tetragonal Fe3Co2 (I4/mmm, #139) was studied in PET-OMat-S (machine-learned potential), where its average volume per atom equals 12 A^3/atom.

Within PET-OMat-S (machine-learned potential), rhombohedral DyLuZn17 (R3m, #160) is found to have an average volume per atom of 16 A^3/atom.

Within PW91, trigonal PbSiC2 (P3m1, #156) is found to have an average volume per atom of 15 A^3/atom.

Within PBE+D3(BJ), InGaSeTe (R3m) is found to have an average volume per atom of 29 A^3/atom.

Within PET-OMat-S (machine-learned potential), ZrNiSi2 (Pmn21) is found to have an average volume per atom of 14 A^3/atom.

orthorhombic PtNiSi2 (Pmc2_1, #26) was studied in SevenNet-0 (machine-learned potential), where its average volume per atom equals 14 A^3/atom.

orthorhombic TiCoSi (Pnma, #62) was studied in SevenNet-l3i5 (machine-learned potential), where its average volume per atom equals 13 A^3/atom.

Si2GeO6 (C2) was studied in rigid-ion Morse (force field), where its average volume per atom equals 14 A^3/atom.

Within PET-OMat-S (machine-learned potential), tetragonal YLuN2 (P4/mmm, #123) is found to have an average volume per atom of 14 A^3/atom.

Within DFT (PBEsol), rhombohedral B2NP (R3m, #160) is found to have an average volume per atom of 9 A^3/atom.

demicheleite-(I) (BiSI) was studied in PET-MAD-S 1.6 (machine-learned potential), where its average volume per atom equals 33 A^3/atom. Measurements on it find a volume of 29.62 Å³/atom (diffraction).

Within DFT (PBEsol), monoclinic Mn2Fe3 (C2/m, #12) is found to have an average volume per atom of 11 A^3/atom.

Within DFT (PBE), tetragonal Pb4SnS4Se (I4mm, #107) is found to have an average volume per atom of 28 A^3/atom.

Within GFN1-xTB (tight binding), monoclinic Ga3AlP3Sb (Cm, #8) is found to have an average volume per atom of 23 A^3/atom.

TaNbW2Se8 (Pmm2) was studied in GFN1-xTB (tight binding), where its average volume per atom equals 18 A^3/atom.

tetragonal CdMgTe2 (I-42d, #122) was studied in DFT (PBE), where its average volume per atom equals 35 A^3/atom.

Within PBE+D3(BJ), In2AlBSb2As2 (Cmm2) is found to have an average volume per atom of 26 A^3/atom.

Within DFT (PBEsol), orthorhombic TiNiSi (Pnma, #62) is found to have an average volume per atom of 13 A^3/atom. Experiment gives it a volume of 13.19 Å³/atom (diffraction).

orthorhombic Sr2PdO3 (Immm, #71) was studied in DFT (PBEsol), where its average volume per atom equals 15 A^3/atom. In experiments on it, the volume is 15.05 Å³/atom (diffraction).

monoclinic Ta3Nb3C4N2 (C2, #5) was studied in PET-OMat-S (machine-learned potential), where its average volume per atom equals 12 A^3/atom.

InGaPSb (R3m) was studied in SevenNet-l3i5 (machine-learned potential), where its average volume per atom equals 28 A^3/atom.

Within SevenNet-l3i5 (machine-learned potential), rhombohedral ScAlInGaO6 (R3, #146) is found to have an average volume per atom of 11 A^3/atom.

Within DFT (PBEsol), orthorhombic Pd2GeSi (Pmn2_1, #31) is found to have an average volume per atom of 15 A^3/atom.

Within MS2, B2 YCu is found to have an average volume per atom of 21 A^3/atom.

Within PET-MAD-S 1.6 (machine-learned potential), orthorhombic Cu6SnSi (Pmm2, #25) is found to have an average volume per atom of 13 A^3/atom.

orthorhombic Mg3Se2S (Cmc2_1, #36) was studied in DFT (PBEsol), where its average volume per atom equals 25 A^3/atom.

Within PET-MAD-S 1.6 (machine-learned potential), K (Im-3m) is found to have an average volume per atom of 75 A^3/atom. As measured, it has a volume of 72.23 Å³/atom (78 K, diffraction).

Within MACE-MPA-0 (machine-learned potential), monoclinic Cu2PdSn (P2_1/m, #11) is found to have an average volume per atom of 15 A^3/atom.

Within DFT (LDA), rhombohedral OsFe3C4 (R3, #146) is found to have an average volume per atom of 9 A^3/atom.

Within PET-OMat-S (machine-learned potential), Cd5S3Se2 (R3m) is found to have an average volume per atom of 28 A^3/atom.

Ga4AlSb5 (Imm2) was studied in DFT (PBEsol), where its average volume per atom equals 29 A^3/atom.

orthorhombic Cd3F2Br3Cl (Fmm2, #42) was studied in PET-MAD-S 1.6 (machine-learned potential), where its average volume per atom equals 29 A^3/atom.